DFT results

Calculations on CrTe2 (Cmcm) with optPBE-vdW yield a magnetization M of 0.00 Bohr magnetons per atom. Measurements on CrTe2 (P-3m1) find a saturation moment per atom of 0.7 μB (magnetisation).